* NbMoSb in P4/nmm, #129: r2SCAN meta-GGA volume 20.2 Å³ per atom
* Hf18C12Te5 in P-31m: r2SCAN meta-GGA volume 16.1 Å³ per atom
* Sc4AsSe3 in P-3m1, #164: r2SCAN meta-GGA volume 20.5 Å³ per atom
* magnesium tin nitride in P-4m2, #115: r2SCAN+rVV10 volume 13.8 Å³ per atom
* LiMgMnIn13GaAs16 in C2, #5: r2SCAN+rVV10 volume 26.7 Å³ per atom
* In7Ga8Al16SbO48 in P2, #3: HSE06 hybrid DFT volume 11.7 Å³ per atom
* CsRu4Ge3 in P4/mmm, #123: r2SCAN+rVV10 volume 21.7 Å³ per atom
* Cu16Cd8Si7PoTe32 in P-42m: HSEsol volume 27.7 Å³ per atom
* In2IBr in Amm2: r2SCAN+rVV10 volume 33.8 Å³ per atom
* MgTcSi62 in R3m, #160: r2SCANh volume 19.9 Å³ per atom
* CaGa4O7 in P2_1/m, #11: r2SCAN meta-GGA volume 12.2 Å³ per atom; vs measured: CaGa4O7 (C2/c): volume = 13.36 Å³/atom (diffraction)
* scandium digermanide in Cmcm, #63: r2SCAN meta-GGA volume 18.4 Å³ per atom
* Fe3Al2Si3O12 in Ia-3d: HSE06 hybrid DFT volume 9.6 Å³ per atom; vs measured: volume = 9.57 Å³/atom (293 K, diffraction)
* Ba3Pd2Te in Cmmm, #65: r2SCAN+rVV10 volume 36.3 Å³ per atom
* OsGaAl in Fdd2: r2SCAN meta-GGA volume 13.9 Å³ per atom
* HfTa2C2 in P6_3mc, #186: r2SCAN meta-GGA volume 13.3 Å³ per atom
* La6SnTe7 in P2_1, #4: r2SCAN+rVV10 volume 32.3 Å³ per atom
* hafnium pyroarsenate in P2_12_12_1, #19: r2SCAN meta-GGA volume 16.4 Å³ per atom
* Pt2In2Al in P-3m1, #164: r2SCAN meta-GGA volume 18.5 Å³ per atom
* Ba2Bi2O5 in P2_1/c, #14: r2SCAN meta-GGA volume 18.9 Å³ per atom
* Ag16PbCd8Ge7S32 in P1, #1: r2SCANh volume 23.3 Å³ per atom
* NaSrSiTe in P-4, #81: r2SCAN+rVV10 volume 32.1 Å³ per atom
* RhTi3V4S14 in P1, #1: r2SCAN meta-GGA volume 18.5 Å³ per atom
* LiMgHf3N4 in R3m: r2SCAN meta-GGA volume 11.1 Å³ per atom
* NaLuSc2In2Se6 in Cmcm: r2SCAN+rVV10 volume 25.0 Å³ per atom
* ScTiN2 in R-3m, #166, non-spin-polarized: r2SCAN meta-GGA volume 10.3 Å³ per atom
* CaMgCu2P2 in P-3m1, #164: r2SCAN+rVV10 volume 16.5 Å³ per atom
* Hf2CN in I41/amd: r2SCAN meta-GGA volume 12.1 Å³ per atom
* ThSn2O6 in C2/m: r2SCAN meta-GGA volume 14.5 Å³ per atom
* KInB2N2 in P31m, #157: r2SCAN meta-GGA volume 21.1 Å³ per atom
* CaCu3Pt3O8 in R3, #146: r2SCAN meta-GGA volume 11.5 Å³ per atom
* CsK3Sn2Cl8 in P1, #1: r2SCAN meta-GGA volume 31.5 Å³ per atom